HSE12 predicts that an Y atom occupying a Ca lattice site in CaCr2O6 (space group C2/m, No. 12) (sublattice concentration 1/4) has a calculated width of the largest electronic gap close to E_F of 1.305 eV, a calculated highest occupied to lowest unoccupied eigenvalue gap of 0.000 eV, a net magnetic moment of the simulation cell (spin only) of 9 μ_B and a largest on-site spin moment of 1.662 μ_B. When CsMnBr3 (P63/mmc) is measured, the ordered moment is 3.5 μB (CsNiCl3 type, for Mn, 4.5 K). hybrid DFT (HSE06) gives CsMnBr3 (space group P6_3/mmc, No. 194) (remark: not the ground state) a calculated width of the largest electronic gap close to E_F of 3.809 eV, a calculated highest occupied to lowest unoccupied eigenvalue gap of 3.809 eV and a largest on-site spin moment of 4.553 μ_B. DFT (r2SCAN) predicts that a neutral Zn interstitial in ordered Cd0.125Zn0.875Se0.125Te0.875 (space group Pm, No. 6) (periodic cell with 32 atoms) has a calculated width of the largest electronic gap close to E_F of 0.537 eV and a calculated highest occupied to lowest unoccupied eigenvalue gap of 0.537 eV. Experimentally, Cd0.8Zn0.2Te (alloy, F-43m) has an optical gap of 1.57 eV (300 K, transmission cut-on energy, optical transmission). DD-PBE0+SOC predicts that ordered Cd0.8Zn0.2Te (space group I-4, No. 82) has a calculated width of the largest electronic gap close to E_F of 1.319 eV and a calculated highest occupied to lowest unoccupied eigenvalue gap of 1.319 eV. When undoped BAs (zincblende, F-43m) is measured, the band gap is 1.82 eV. DFT (r2SCAN) predicts that an In atom occupying a B lattice site in cubic BAs (space group F-43m, No. 216) (sublattice concentration 1/27) has a calculated width of the largest electronic gap close to E_F of 1.188 eV and a calculated highest occupied to lowest unoccupied eigenvalue gap of 1.188 eV. hybrid DFT (HSE06) gives a P atom occupying a S lattice site in ordered WS0.5Te1.5 (space group Pmn2_1, No. 31) (sublattice concentration 1/4) a calculated width of the largest electronic gap close to E_F of 0.465 eV and a calculated highest occupied to lowest unoccupied eigenvalue gap of 0.000 eV. PBEsol+SOC gives MgZnSe2 (space group Cm) (under +0.8% of biaxial strain in the (10-10) plane ({211} on the underlying cubic axes)) a calculated width of the largest electronic gap close to E_F of 1.409 eV and a calculated highest occupied to lowest unoccupied eigenvalue gap of 1.409 eV. hybrid DFT (HSE06) predicts that O substituting for F (next to 1 Ca and 2 V) in CaVF4 (space group I41md) (1 in 16) has a calculated width of the largest electronic gap close to E_F of 1.546 eV, a calculated highest occupied to lowest unoccupied eigenvalue gap of 1.546 eV, a net magnetic moment of the simulation cell (spin only) of 11 μ_B and a largest on-site spin moment of 2.432 μ_B. r2SCAN+rVV10 predicts that a Bi atom occupying a Mn lattice site in MgMnHfSe4 (space group Imma, No. 74) (sublattice concentration 1/4) (remark: doubtful: the moment doesn't fit the electron count, so bands are partly filled on this k-mesh) has a calculated width of the largest electronic gap close to E_F of 0.388 eV and a calculated highest occupied to lowest unoccupied eigenvalue gap of 0.000 eV. hybrid DFT (HSE06) predicts that a S atom occupying a Te lattice site (next to 3 Ga) in ordered In0.5Ga1.5Se2Te (space group Cm, No. 8) (25% S-doped) has a calculated width of the largest electronic gap close to E_F of 1.464 eV and a calculated highest occupied to lowest unoccupied eigenvalue gap of 1.464 eV. DD-r2SCANH predicts that CrGe2F6 (space group P-1, No. 2) has a calculated width of the largest electronic gap close to E_F of 4.889 eV, a calculated highest occupied to lowest unoccupied eigenvalue gap of 4.889 eV and a largest on-site spin moment of 3.386 μ_B. DFT-LDA gives a Se atom occupying an O lattice site (site 2 of 3) in CsLi2H3O3 (space group P2_1/m, No. 11) (sublattice concentration 1/12) a calculated width of the largest electronic gap close to E_F of 2.539 eV and a calculated highest occupied to lowest unoccupied eigenvalue gap of 2.539 eV. DFT (PBEsol) gives Ga2S2Se (space group I4_1md, No. 109) a calculated width of the largest electronic gap close to E_F of 2.323 eV and a calculated highest occupied to lowest unoccupied eigenvalue gap of 2.323 eV. hybrid DFT (HSE06) gives As substituting for S (site 4 of 4) in Cd4HgS4Se (space group P1) (1 in 16) a calculated width of the largest electronic gap close to E_F of 1.177 eV. When undoped RuAl2 (Fddd) is measured, the band gap is 0.3 eV (polycrystal, 95% dense, Arrhenius fit of resistivity above 500 K). hybrid DFT (HSE06) predicts that a Fe atom occupying an Al lattice site in TiSi2-type RuAl2 (sublattice concentration 1/32) has a calculated width of the largest electronic gap close to E_F of 0.285 eV, a calculated highest occupied to lowest unoccupied eigenvalue gap of 0.285 eV, a net magnetic moment of the simulation cell (spin only) of 5 μ_B and a largest on-site spin moment of 3.650 μ_B. hybrid DFT (HSE06) gives an O atom occupying a S lattice site (site 2 of 3) in La3CuSiS7 (space group P6_3, No. 173) (sublattice concentration 1/14) a calculated width of the largest electronic gap close to E_F of 3.028 eV and a calculated highest occupied to lowest unoccupied eigenvalue gap of 3.028 eV. As measured, InS (Pnnm) has a band gap of 2.07 eV (β, orthorhombic, indirect). hybrid DFT (HSE06) gives InS (space group Pnnm, No. 58) a calculated width of the largest electronic gap close to E_F of 2.525 eV and a calculated highest occupied to lowest unoccupied eigenvalue gap of 2.525 eV. evGW@r2SCAN gives a neutral Si-on-Ge antisite (site 5 of 5) in Ge5Si3 (space group Pm) (32-atom cell) a calculated width of the largest electronic gap close to E_F of 0.638 eV and a calculated highest occupied to lowest unoccupied eigenvalue gap of 0.638 eV. When LaNbO4 (C2/c) is measured, the band gap is 4.35 eV (monoclinic fergusonite, powder, UV-vis diffuse reflectance). CAM-B3LYP gives fergusonite LaNbO4 (space group C2/c, No. 15) (remark: doubtful: this method may have relaxed the cell to another structure than the given one) a calculated width of the largest electronic gap close to E_F of 9.065 eV and a calculated highest occupied to lowest unoccupied eigenvalue gap of 9.065 eV. DFT (r2SCAN) predicts that a neutral Pd vacancy in PdCuGaO4 (space group Imma) (28-atom cell) (remark: doubtful) has a calculated width of the largest electronic gap close to E_F of 0.237 eV and a calculated highest occupied to lowest unoccupied eigenvalue gap of 0.237 eV. r2SCAN+rVV10 gives a Cd atom occupying an In lattice site in ordered In0.25Ga0.25Al0.5Sb (space group I-4, No. 82) (sublattice concentration 1/5) a calculated width of the largest electronic gap close to E_F of 0.941 eV and a calculated highest occupied to lowest unoccupied eigenvalue gap of 0.000 eV. hybrid DFT (HSE06) predicts that a neutral F vacancy (site 4 of 6) in CsSnGaF6 (space group P1, No. 1) (periodic cell with 27 atoms) has a calculated width of the largest electronic gap close to E_F of 2.038 eV, a calculated highest occupied to lowest unoccupied eigenvalue gap of 1.722 eV, a net magnetic moment of the simulation cell (spin only) of 1 μ_B and a largest on-site spin moment of 0.107 μ_B. DFT (r2SCAN) gives a Rh atom occupying an Ir lattice site in IrAlF6 (space group R-3, No. 148) (sublattice concentration 1/4) a calculated width of the largest electronic gap close to E_F of 1.836 eV and a calculated highest occupied to lowest unoccupied eigenvalue gap of 1.836 eV. r2SCAN+D3(BJ)-ATM predicts that an Y atom occupying a Hf lattice site in HfGeO4 (space group P4/nbm, No. 125) (sublattice concentration 1/8) has a calculated width of the largest electronic gap close to E_F of 4.607 eV and a calculated highest occupied to lowest unoccupied eigenvalue gap of 0.000 eV.